1. GeS0.5Se0.5 in Pnma, statistically disordered mixed crystal: HSE06 hybrid DFT calculated energy band gap 1.5 eV [experimental value: undoped GeS0.5Se0.5 (alloy, Pnma): band gap = 1.38 eV (polarised absorption and photoreflectance)]
2. CaPd3V4O12 in Im-3: r2SCAN meta-GGA calculated energy band gap 0.0 eV
3. Cd0.5Mg0.5SiAs2 in I-42d, random alloy: HSE06 hybrid DFT calculated energy band gap 1.8 eV
4. Sr1.75Ca0.25SiO4 in P21/c, statistically disordered mixed crystal: HSE06 hybrid DFT calculated energy band gap 6.3 eV